First-principles data

formula & space group & system & lab value & functional & remark & result \\
\hline
1T-HfSe$_{2}$ & - & +1.5% biaxial strain in the (0001) plane & - & r2SCAN+rVV10 & without LO-TO splitting & highest zone-center phonon frequency 214 cm-1 \\
ScLaInAlO6 & R3 & - & - & DFT-LDA & doubtful & hole mass (harmonic mean over directions) 2.021 m_e \\
SnGeBi4Se8 & - & sheet & - & r2SCAN meta-GGA & doubtful: the k-points may have missed a band edge, or a crossing of bands & ionization energy 5.9 eV \\
TiSiO$_{4}$ & P2, monoclinic & at 5 GPa & - & r2SCAN meta-GGA & - & density 2.827 g/cm³; mean distance to the nearest neighbour 1.681 Å; shortest distance from Si to its first shell of neighbours 1.609 Å; longest distance from Si to its first shell of neighbours 1.635 Å; change in volume -15.86 % \\
WSeTe & - & atomically thin sheet & - & r2SCAN meta-GGA & doubtful & ionization energy 5.5 eV \\
Be$_{2}$TaVC$_{2}$ (beryllium tantalum vanadium carbide) & P$\bar{6}$m2, hexagonal & +0.75% biaxial strain in the (10-10) plane & - & DFT (PBE) & - & volume 9 Å³/atom \\
HfTiN (hafnium titanium nitride) & Cmmm, orthorhombic & -1.5% uniaxial strain along [100] & - & DFT-LDA & - & density of states within about 0.2 eV of the Fermi level 0.471 states/eV per atom \\
AuAlN$_{2}$ (gold aluminum nitride) & R3m, rhombohedral & - & - & rev-vdW-DF2 & - & volume 13 Å³/atom \\
ordered Ga$_{0.5}$Al$_{0.5}$P & P$\bar{4}$m2, tetragonal & -1% biaxial strain in the (001) plane & - & GFN1-xTB (tight binding) & - & energy relative to the unstrained cell 1.455 meV/atom; mean in-plane stress, positive in tension -1.082 GPa \\
2H-MnBaO$_{3}$ & P6$_{3}$/mmc, hexagonal & -1.5% biaxial strain in the (0001) plane & - & MACE-MPA-0 (machine-learned potential) & - & energy relative to the unstrained cell 4.466 meV/atom; mean in-plane stress, positive in tension -3.433 GPa \\
Nb$_{2}$Se$_{3}$ (niobium selenide) & P2$_{1}$/m, monoclinic & -0.5% biaxial strain in the (001) plane & unstrained Nb2Se3 (P21/m): volume = 20.02 Å³/atom (diffraction) & r2SCAN meta-GGA & - & volume 20 Å³/atom \\
anatase-type ZrO$_{2}$ & I4$_{1}$/amd, tetragonal & +1% biaxial strain in the (001) plane & unstrained ZrO2 (phase not stated): band gap = 5.7 eV (approximate) & r2SCAN meta-GGA & - & calculated band gap 4.4 eV \\
Pb$_{2}$NbTiO$_{6}$ (lead niobium titanium oxide) & P4/mmm, tetragonal & - & - & DFT (PBE) & - & density of states within about 0.2 eV of the Fermi level 0.254 states/eV per atom; spin polarisation near the Fermi level 2.79 %; largest spin moment on one atom 0.076 μB \\
Nb2O5 & P2/m & - & formation enthalpy = -1902 kJ/mol (α, 298 K) & DFT (PBEsol) & - & formation energy -2.7 eV/atom \\
AlBP$_{2}$ & - & atomically thin sheet & - & HSE06@PBE & - & ionization energy 5.6 eV \\
InAl2As2Sb & Imm2 & -3% uniaxial strain along [001], other dimensions held & - & r2SCAN meta-GGA & - & calculated band gap 1.0 eV \\